DFT results

Task: estimate the r²SCAN result for ordered VSe1.5Te0.5 (P-6m2, No. 187).
Answer: net moment 0.3 μB/atom

Task: estimate the PET-OMAD-S (machine-learned potential) result for LiNbO3-type ZnTiO3 (R3c) (+2.4% uniaxial strain along [0001]).
Answer: volume 10 Å³/atom

Q: What does PET-OMat-S (machine-learned potential) give for chalcopyrite AuInS2?
A: The lowest optical phonon at the zone centre (negative if imaginary) is -32.35 cm⁻¹.

Q: What does DFT-LDA give for Ba2CaRuSe6 (I4/m, No. 87)?
A: The calculated band gap is 0.0 eV.

Q: What does HSEsol+SOC give for TaIr2Co (Ama2, No. 40)?
A: The calculated band gap is 0.0 eV.

Q: What does GGA-PBEsol give for CoTi2Si2 (C2/m)?
A: The volume is 14 Å³/atom.

Task: estimate the GGA-PBEsol result for monoclinic nickel tungstate (at 6 GPa).
Answer: volume 10 Å³/atom
In the lab, NiWO4 (P2/c) at ambient pressure shows a volume of 10.65 Å³/atom (diffraction).

Q: What does AM05 give for FePt4Zn (P4/mmm, No. 123) (-4.5% biaxial strain in the (001) plane, other dimensions held)?
A: The net moment is 0.5 μB/atom.

Task: estimate the r2SCAN+rVV10 result for C12H14MnN4O14 (P-1, No. 2) (at 1 GPa).
Answer: lowest optical phonon at the zone centre (negative if imaginary) 61.30 cm⁻¹

Q: What does GGA-PBEsol give for Rh2AgGe (Fm-3m, No. 225)?
A: The volume is 14 Å³/atom.

Task: estimate the r²SCAN result for Ti2VSi3 (Amm2, No. 38).
Answer: lattice constant a 3.565 Å, lattice constant b 3.743 Å, lattice constant c 12.49 Å, density 4.603 g/cm³, mean distance to the nearest neighbour 2.590 Å and shortest distance from V to its first shell of neighbours 2.594 Å

Task: estimate the SevenNet-0+D3(BJ) (machine-learned potential) result for Y4HfGe3O14 (R-3m).
Answer: elastic constant C44 104.8 GPa, Poisson's ratio (Hill average) 0.293, longitudinal speed of sound in a polycrystal 7.050 km/s, transverse speed of sound in a polycrystal 3.816 km/s and elastic Debye temperature 558.2 K

Q: What does HSE give for Cs2TlRhCl6 (Fm-3m, No. 225)?
A: The volume is 31 Å³/atom.

Task: estimate the rev-vdW-DF2 result for Ca2LaInS4 (P2/m, No. 10) (+2.4% biaxial strain in the (001) plane).
Answer: energy relative to the unstrained cell 6.095 meV/atom and mean in-plane stress, positive in tension 1.615 GPa

Q: What does HSE06+D3(BJ) give for CTe2 (P42/mnm) (at 8 GPa)?
A: The calculated band gap is 0.0 eV.

Q: What does r²SCAN give for Ba3ZnAs2O (P4/mmm) (at 0.5 GPa)?
A: The calculated smallest direct gap is 0.713 eV.